Crystal, Symmetry, System, Theory, Remark, Result, expt.
NaLiZnPbSe4, Pc, -, HSE06, -, mean electron effective mass 0.30 electron masses, -
L12 ZrPt3, -, -0.75% biaxial strain in the (001) plane, MACE-MPA-0 (machine-learned potential), -, lowest optical phonon at the zone centre (negative if imaginary) 110.0 cm⁻¹, -
WRu2Cu, Fm-3m, -, MACE-MPA-0 (machine-learned potential), -, volume 14.0 Å³ per atom, -
Ca2Al2Se5, P-3m1, -, DD-r2SCANH, -, calculated smallest direct gap 2.446 eV, -
Y2Ge2O7, C2/m, -1% biaxial strain in the (001) plane, CHGNet 0.3.0+D3(BJ) (machine-learned potential), -, "energy relative to the unstrained cell 1.123 meV/atom; mean in-plane stress, positive in tension -1.241 GPa", -
NbB2, P63/mmc, -, r2SCAN-L, -, calculated band gap 0.00 eV, "NbB2 (phase not stated): band gap 0 eV (metallic, no gap)"
ZrPtCoZn, I-4m2, -, GGA-PBEsol, -, bulk modulus 177 GPa, -
Au5Al, P4/mmm, -, MS1, -, formation energy -0.22 eV per atom, -
Cs2SnSb2, Ibam, -, LDA, -, shear modulus (Hill average) 4.54 GPa; Young's modulus (Hill average) 12.51 GPa; Poisson's ratio (Hill average) 0.377; longitudinal speed of sound in a polycrystal 2.205 km/s; transverse speed of sound in a polycrystal 0.980 km/s; elastic Debye temperature 93.19 K, -
Hf2W2N3, Imm2, -, r²SCAN, -, formation energy -0.88 eV per atom, -
ordered Si0.75Ge0.25, C2/m, -, HSE06, without LO-TO splitting, highest zone-center phonon frequency 510 cm⁻¹, "Si0.75Ge0.25 (diamond-type random alloy, Fd-3m): highest zone-centre phonon 502 cm⁻¹ (film, 300 K, Raman scattering)"
Zr4Ga2CN, P-3m1, -, PET-MAD-S 1.6 (machine-learned potential), -, shear modulus (Hill average) 95.76 GPa; Young's modulus (Hill average) 230.5 GPa; elastic constant C11 256.2 GPa; elastic constant C12 71.08 GPa; elastic constant C13 67.11 GPa; elastic constant C33 243.1 GPa, -
HfZrTiSe6, P312, -, HSE06+D3(BJ), -, bulk modulus 45 GPa, -
RbAsF4, C2, -, DD-RSH-CAM, -, calculated band gap 9.41 eV, -
ScPdGa, P-6m2, -, GGA-PBEsol, -, elastic constant C13 69.32 GPa; elastic constant C33 118.6 GPa; elastic constant C44 37.79 GPa; Drude plasma energy (mean over directions) 4.526 eV; Drude plasma energy (in the basal plane) 3.964 eV; Drude plasma energy (along c) 5.479 eV, -
LuGe2NbO8, I-4, -, rMS-RPBEl, -, volume 10.7 Å³ per atom, -
Sn4SSe3, R-3m, -, LC-ωPBE+SOC, -, volume 26.5 Å³ per atom, -
B2 LuZn, Pm-3m, -, PET-OMAD-S (machine-learned potential), -, shear modulus (Hill average) 37.11 GPa; Young's modulus (Hill average) 95.32 GPa; elastic constant C11 105.1 GPa; elastic constant C12 57.89 GPa; elastic constant C44 50.24 GPa; Poisson's ratio (Hill average) 0.284, -
ordered MgBiS2I0.5Br0.5, Cm, -, GGA-PBEsol, doubtful, hole mass (harmonic mean over directions) 0.800 m_e, -
ordered FrCl0.25Br0.75, Pm-3m, -, vdW-DF2, -, mean electron effective mass 0.34 electron masses, -
cubic double perovskite Sr2AlNbO6, -, -1% biaxial strain in the (001) plane, GGA-PBEsol, -, volume 11.6 Å³ per atom, -
LaTiPt2Zn, I-4m2, -, LDA, -, density of states within about 0.2 eV of the Fermi level 1.118 states/eV per atom, -
Ti4W, I4/m, -, SevenNet-l3i5 (machine-learned potential), -, elastic constant C44 23.38 GPa; Poisson's ratio (Hill average) 0.422; longitudinal speed of sound in a polycrystal 4.821 km/s; transverse speed of sound in a polycrystal 1.772 km/s; elastic Debye temperature 235.0 K, -
Pb5Sn2S5Se2, R3m, -, LC-ωPBE+SOC, -, calculated smallest direct gap 3.436 eV, -